First-principles data

compound, space group, system, method, remark, calculated minimum direct band gap [eV], observed
Al3SbAs2, P3m1, +2.25% shear strain between [11-20] and [1-100], GW (G0W0@LDA), -, 0.880, -
GeHf3O8, Pmmm, -, PBEsol, -, 1.599, -
ilmenite-type TiCdO3, -, -, HSE06, -, 4.790, "TiCdO3 (R-3): band gap 4.03 eV (film, 174.85 nm, UV-Vis transmission)"
CsRbZrCl6, F-43m, -, PW91, -, 3.660, -
Ga2InScO6, P-3m1, -, PBEsol, -, 2.356, -
Lu2Ge2O5, P-3m1, at 8 GPa, PBE0@PBE, -, 2.309, -
α-CdSO4, Pmn2_1, -, PBE0@PBE, -, 5.902, -
InBN2, C2/m, -, rev-vdW-DF2, doubtful: the gap is so narrow that the bands may be crossed or inverted, 0.077, -
GeZn2O3, P3m1, on the lattice of CdZn2O3, r²SCAN, -, 1.404, -
ordered In0.75Al0.25As, Cm, -1.5% biaxial strain in the (001) plane, HSE06@PBE, -, 0.900, -
otavite (CdCO3), R-3c, -3.6% biaxial strain in the (10-10) plane, HSE06@PBE, -, 5.366, -
AlMgPO5, P2_1/c, +3.38% shear strain between [010] and [001], HSE06, -, 7.034, -
Ti2SnBaO6, P4/mmm, -, r²SCAN, -, 1.773, -
vacancy-ordered double perovskite Cs2PtCl6, Fm-3m, +0.75% biaxial strain in the (001) plane, HSE06@PBE, -, 3.412, unstrained Cs2PtCl6 (Fm-3m): optical gap 2.16 eV (powder)
SnRbCsI6, F-43m, -, HSE03, -, 0.495, -
C3Si, P3m1, -, PBE, -, 3.331, -
ordered Cs0.5Li0.5PbCl3, P4/mmm, -, PBE, -, 2.208, -
willemite-II Si3N4, -, at 10 GPa, r²SCAN, -, 4.979, "Si3N4 (c (cubic), Fd-3m) at ambient pressure: band gap 4.8 eV"
SnHfS4, P3m1, -, HSE06, -, 2.642, -
ordered Hf0.5Zr0.5S0.75Se1.25, P3m1, -, r²SCAN, -, 1.227, -
Mg3P2, P-3m1, +0.5% biaxial strain in the (0001) plane, PBE0@PBE, -, 3.137, unstrained Mg3P2 (Ia-3): band gap 1.6 eV (approximate value)
ordered ZnS0.5Se0.5, P3m1, -, mBJ, "doubtful: the pseudopotential, basis or grid may have caused an error", 3.013, -
ScAlN2, C2/m, +4.5% shear strain between [010] and [100], HSEsol, -, 2.813, -
Zn3CaO4, Amm2, -2% biaxial strain in the (010) plane, LDA, -, 1.528, -
SnSO4, -, sheet, HSE06@PBE, -, 5.584, -
ordered Ba0.5Sr0.5TiO3, I4mm, "+2% uniaxial strain along [100], other dimensions held", PBE, -, 1.796, "Ba0.5Sr0.5TiO3 (alloy, Pm-3m): smallest direct gap 3.96 eV (film, optical transmittance)"
ordered GaTe0.25Se0.5S0.25, P3m1, -, PBE0@PBE, -, 1.698, -
ordered Mg0.75Cd0.25F2, C2/m, on the lattice of Mg3ZnF8, PBE, -, 5.446, -
GeSc2Te4, I-4m2, -, GLLB-SC, -, 0.945, -
SnSSe, C2, -, HSEsol, -, 1.234, -
stannite HgCu2GeS4, I-42m, -, revTPSS, doubtful: the gap is so narrow that the bands may be crossed or inverted, 0.126, "HgCu2GeS4 (high-temperature orthorhombic, Pmn21): band gap 1.6 eV"
ordered Hg0.5Zn0.5S, P3m1, +1% biaxial strain in the (10-10) plane, TASK, -, 1.590, -